Simulation summary

AuCs2PO4 (C2/m), gap: HSE06, wavelength: 589, thickness: 500
functional: r2SCAN with independent particles and HSE06's gap, at long wavelengths
long-wavelength refractive index (IPA): 1.77
long-wavelength birefringence in the independent-particle approximation: 0.208

AlAu5Cu4 (P4/m)
functional: r2SCAN, from the Fermi surface
mean plasma energy ħω_p: 7.73 eV

WLaB4 (0 1 0) surface (Pbam)
functional: r²SCAN
E_vac − EF: 3.37 eV

breyite (CaSiO3) (P-1)
functional: r²SCAN
r2SCAN phonon thermal conductivity in the a direction at room temperature from Boltzmann transport theory: 2.83 W m-1 K-1
κL along b at room temperature (r2SCAN, phonon BTE): 2.83 W m-1 K-1
κL along c at room temperature (r2SCAN-BTE): 2.82 W m-1 K-1
phonon mean free path at which the normalized cumulative κL reaches 0.5 (BTE with r2SCAN, T = 300 K): 19.1 nm
lattice contribution to the thermal conductivity at room temperature (directional average, single isotope per element, r2SCAN + BTE): 2.98 W m-1 K-1
fractional four-phonon contribution to the inverse lifetime of heat-carrying phonons at room temperature from Boltzmann transport theory at the r2SCAN level: 6.6 %
lab value: thermal conductivity = 4.03 W/(m K) (wollastonite, polycrystal, 298 K, mineral aggregate, average over orientations)

hafnium orthosilicate (I4_1/amd)
functional: r²SCAN
r2SCAN phonon thermal conductivity in the a direction at room temperature from Boltzmann transport theory: 19.36 W m-1 K-1
κL along b at room temperature (r2SCAN, phonon BTE): 19.36 W m-1 K-1
κL along c at room temperature (r2SCAN-BTE): 22.27 W m-1 K-1
phonon mean free path at which the normalized cumulative κL reaches 0.5 (BTE with r2SCAN, T = 300 K): 88.7 nm
lattice contribution to the thermal conductivity at room temperature (directional average, single isotope per element, r2SCAN + BTE): 20.47 W m-1 K-1
fractional four-phonon contribution to the inverse lifetime of heat-carrying phonons at room temperature from Boltzmann transport theory at the r2SCAN level: 3.0 %
lab value: thermal conductivity = 11 W/(m K) (polycrystal, 295 K), thermal conductivity = 13.3 W/(m K) (polycrystal, 97.6% dense, 303 K, laser flash and hot disk)

Sn5AlYCa2Sr3O18 (P2_1/m)
functional: HSE06
calculated band-gap energy: 4.23 eV

half-Heusler BiNiLu
functional: HSE06
calculated band-gap energy: 0.21 eV

ordered Mg0.75Cd0.25Te (P-4m2)
functional: r2SCAN+rVV10
net magnetic moment μ: 0.00 μB per atom

HfMg2N2 (R-3m), spin-orbit: if heavy
functional: Ziman's formula (on r2SCAN's electron-phonon coupling, with PBEsol's spin-orbit correction)
phonon-limited TCR at room temperature (r2SCAN, including any SOC correction): 0.445 % per K

TaCdBa2O6 (Fm-3m)
functional: r2SCAN+D3
net magnetic moment μ: 0.00 μB per atom

SnZnCu2O4 (C2/m)
functional: HSE06
calculated band-gap energy: 1.82 eV

InAuTi (F-43m), temperature: 600, bands: hse06, carriers: electrons, doping: 19
functional: AMSET without the carriers' screening of phonons (r2SCAN's bands fitted to HSE06's, with spin-orbit coupling)
electron mobility at 600 K (AMSET): 94 cm²/Vs
second-best-axis μn at 600 K computed with AMSET: 94 cm²/Vs
ratio of POP to total scattering rate for electrons in the pristine crystal at T = 600 K: 94 %
polar optical phonon scattering rate of electrons in the pure crystal at 600 K: 22.8 per ps
electron drift mobility μ computed using AMSET at a carrier density of 10¹⁹ cm⁻³ and 600 K: 75 cm²/Vs
electrical conductivity at an electron concentration of 10¹⁹ cm⁻³ and 600 K (AMSET): 121 S/cm